DFT results

With PET-OMat-S (machine-learned potential), we obtain for Ge₃Pb₂C₃ (space group P3m1) a volume of 17.6 Å³/atom.
Measurements on CsF (Fm-3m) find a volume of 27.11 Å³/atom (diffraction). Calculations on rocksalt CsF with MACE-MPA-0 (machine-learned potential) yield a volume of 28.3 Å³/atom.
Calculations on CuLaScO4 (space group I4mm) with GGA-PBEsol yield a volume of 11.9 Å³/atom.
With LDA, we obtain for Sn₂S₃Se (space group Pm) (+1% biaxial strain in the (100) plane) a volume of 22.7 Å³/atom.